DFT results

According to r²SCAN-L, orthorhombic Cu3AsSe2S2 [#35] has an atomic volume of 20.1 A^3/atom.
At the r²SCAN+D3(BJ) level, monoclinic NbTaHfSi6 [#3] shows an atomic volume of 14.7 A^3/atom.
According to MACE-MPA-0 (machine-learned potential), Mg2TiAl [F222] has an atomic volume of 19.0 A^3/atom.
According to r2SCAN, rhombohedral AlB4N5 [#160] has an atomic volume of 6.8 A^3/atom.
According to B1WC, Bi2O2Se [I4/mmm] (+1.5% biaxial strain in the (110) plane) has an atomic volume of 18.4 A^3/atom. As measured, unstrained Bi2O2Se (I4/mmm) has a volume of 18.49 Å³/atom (diffraction).
According to OFR2, orthorhombic InCuNi [#38] has an atomic volume of 15.8 A^3/atom.
At the rSCAN level, rhombohedral WTi2B6 [#166] shows an atomic volume of 8.5 A^3/atom.
At the mBEEF level, tetragonal ZnAu5La [#119] shows an atomic volume of 19.0 A^3/atom.
According to PET-OMAD-S (machine-learned potential), tetragonal ordered Ta0.5Nb0.5CuSi2 [#99] has an atomic volume of 13.8 A^3/atom.
At the GFN1-xTB (tight binding) level, orthorhombic Si2CGe [#42] (-2.4% uniaxial strain along [001]) shows an atomic volume of 17.6 A^3/atom.
At the rev-vdW-DF2 level, tetragonal NiPtY2 [#123] shows an atomic volume of 20.0 A^3/atom.
At the SCAN+rVV10 level, LiZrPtGa [F-43m] (+4.5% biaxial strain in the (001) plane) shows an atomic volume of 16.0 A^3/atom.
According to PBEsol, tetragonal ZnPdCa4 [#123] has an atomic volume of 28.0 A^3/atom.
At the rVV10 level, trigonal MoSeTe [#164] shows an atomic volume of 23.8 A^3/atom.
At the PBEsol level, Cs4Na2Li2TeSe3 [Fmm2] (at 1.5 GPa) shows an atomic volume of 30.0 A^3/atom.
At the PBEsol level, trigonal Sn2In7 [#162] shows an atomic volume of 25.8 A^3/atom.
At the LDA level, orthorhombic ZnCu2SiS2Se2 [#42] shows an atomic volume of 18.7 A^3/atom.
According to PBEsol, trigonal Ge2Sn4Se5Te [#156] (-0.5% biaxial strain in the (11-20) plane) has an atomic volume of 25.4 A^3/atom.
According to TM, ScAlN2 [I41/amd] (at 4 GPa) has an atomic volume of 9.8 A^3/atom.
According to PET-MAD-S 1.6 (machine-learned potential), trigonal ordered Rb0.5Cs0.5ZnP [#164] has an atomic volume of 26.9 A^3/atom.
At the r2SCAN level, monoclinic PtZr2HfS8 [#12] shows an atomic volume of 22.4 A^3/atom.
At the HISS+SOC level, TiRu2 [Fd-3m] shows an atomic volume of 14.7 A^3/atom.
At the PBEsol level, hexagonal SnO2 [#182] shows an atomic volume of 24.0 A^3/atom. In experiments on SnO2 (P42/mnm), the volume is 11.91 Å³/atom (diffraction).
According to MACE-MPA-0 (machine-learned potential), hexagonal In3Co2Nb3 [#189] has an atomic volume of 17.2 A^3/atom.
At the AM05 level, tetragonal CuScY [#107] shows an atomic volume of 21.6 A^3/atom.
At the PBEsol level, zinc-blende BP [F-43m] shows an atomic volume of 11.5 A^3/atom. Experimentally, BP (F-43m) has a volume of 11.68 Å³/atom (diffraction).
According to PET-MAD-S 1.6+D3(BJ) (machine-learned potential), monoclinic Fr6H2Br3Cl [#8] has an atomic volume of 41.1 A^3/atom.
According to PBEsol, monoclinic ordered Mg0.25Hg0.25Zn0.5Te0.75Se0.25 [#8] has an atomic volume of 29.2 A^3/atom.
According to PBEsol, tetragonal CoMnLaP2 [#119] has an atomic volume of 15.4 A^3/atom.
At the LDA level, TaRu2In [Fm-3m] shows an atomic volume of 15.4 A^3/atom.
At the r2SCAN level, tetragonal Sn2Rh [#140] (+2% biaxial strain in the (110) plane) shows an atomic volume of 20.2 A^3/atom. When unstrained Sn2Rh (I4/mcm) is measured, the volume is 19.25 Å³/atom (diffraction).
At the r2SCAN level, La4RuIr [Cmmm] shows an atomic volume of 32.9 A^3/atom.